Simulation summary

FePt2Ni (space group P4/mmm), under biaxial strain of -0.75% in the (001) plane / rMS-RPBEl / net moment: 1.3 μB/atom
CuGeF4 (space group C2/c), at a pressure of 6 GPa / AM05 / net moment: 0.2 μB/atom
SrCrFeP2 (space group I-4m2) / HSE06 / net moment: 0.9 μB/atom
Zn2SbFe3O8 (space group R-3m) / optPBE-vdW / net moment: 0.9 μB/atom
Rb3CrO4 (space group I-42m), using the K3CrO4 cell parameters / LDA+U / net moment: 0.1 μB/atom
Rb2CuCrCl6 (space group P-3m1), ++− spin pattern / ωB97X / net moment: 0.1 μB/atom
Zr4Ir2Co (space group R-3m), +2% biaxial strain parallel to (0001), zero out-of-plane strain / PBEsol / net moment: 0.1 μB/atom
RuGaH6 (space group R-3) / HSE03 / net moment: 0.1 μB/atom
Ca3MnBi2O9 (space group P-3m1) / PBEsol / net moment: 0.2 μB/atom
1T-CrTe2 (space group P-3m1) / HSE06 / net moment: 0.9 μB/atom; vs observed: saturation moment per atom = 0.5667 μB
Ti2FeCu9 (space group P4/mmm), using the Ti2FeNi9 cell parameters / HSE06 (remark: doubtful) / net moment: 0.6 μB/atom
MnFeCo3Ni3 (space group P4mm) / LDA / net moment: 1.1 μB/atom
RbMoBr6 (space group R-3m) / PBEsol / net moment: 0.1 μB/atom
UFe2Si2 (space group I4/mmm), under biaxial strain of +0.75% in the (001) plane / LDA / net moment: 0.0 μB/atom
Fe3CoAl4 (space group P4/mmm), at a pressure of 8 GPa / rMS-RPBEl / net moment: 0.2 μB/atom
LaMn2GeSi (space group I4mm), magnetic ordering: ferromagnetic / mBEEF / net moment: 1.2 μB/atom
KCdCrBr6 (space group P312), under biaxial strain of +0.5% in the (0001) plane / r2SCAN / net moment: 0.3 μB/atom
BaCuTiH6 (space group F-43m) / LDA (remark: doubtful: the cells may differ in a second way, such as a distortion that only some of them made, so their differences needn't come from the stated change) / net moment: 0.1 μB/atom
Ta2Mn4GeSi (space group P4/mmm) / BEEF-vdW / net moment: 0.2 μB/atom
Mn2Fe2Pt4Ni5 (space group Cm) / PBEsol / net moment: 1.3 μB/atom
Ba3MnO4 (space group R-3c) / r2SCAN / net moment: 0.4 μB/atom
Mo4MnGaSe8 (space group F-43m), -3% biaxial strain parallel to (111), zero out-of-plane strain / HSE06 / net moment: 0.3 μB/atom
Hf2VSe4Te2 (space group C2/m), at a pressure of 1.5 GPa / rev-vdW-DF2 / net moment: 0.2 μB/atom
CrCu2ZnN (space group P4/mmm) / PBEsol / net moment: 0.3 μB/atom